First-principles data

LaBiSb2 (P4/mmm) was studied in hybrid DFT (HSE06), where its theoretical E_g equals 0.00 eV.
Within hybrid DFT (HSE06), RhRuNbO6 (P-31c) is found to have a theoretical E_g of 0.90 eV.
Within hybrid DFT (HSE06), YAgOS (R-3m) is found to have a theoretical E_g of 2.08 eV.
Rb2RhTe3O12 (R-3m) was studied in hybrid DFT (HSE06), where its theoretical E_g equals 1.66 eV.
Within hybrid DFT (HSE06), ThAsS (P4/nmm) is found to have a theoretical E_g of 0.00 eV.
Within DFT (r2SCAN), NaZn4Sb3 (P63/mmc) is found to have a theoretical E_g of 0.00 eV.
Within r²SCAN+rVV10, FrVS3 (P-1) is found to have a theoretical E_g of 0.53 eV.
GdAlH6 (R-3m) was studied in hybrid DFT (HSE06), where its theoretical E_g equals 3.17 eV.
Bi3TaO7 (P-1) was studied in hybrid DFT (HSE06), where its theoretical E_g equals 3.73 eV.
MgHg4Se5 (I-4m2) was studied in GW (G₀W₀@HSE06), where its theoretical E_g equals 0.56 eV.
Within r²SCAN+rVV10, NaAm5Se8 (I-4) is found to have a theoretical E_g of 0.00 eV.
Rb2F13 (P-1) was studied in hybrid DFT (HSE06), where its theoretical E_g equals 3.95 eV.
Ba3MnAmS6 (R-3c) was studied in hybrid DFT (HSE06), where its theoretical E_g equals 0.00 eV.
C19H20O4 (P1) was studied in r²SCAN+rVV10, where its theoretical E_g equals 4.09 eV.
NaLi2YAs2 (P-3m1) was studied in DFT (r2SCAN), where its theoretical E_g equals 0.68 eV.
BaHfN2 (I-42d) was studied in hybrid DFT (HSE06), where its theoretical E_g equals 3.11 eV. Experimentally, BaHfN2 (P4/nmm) has a band gap of 2.17 eV (polycrystal, optical absorption edge).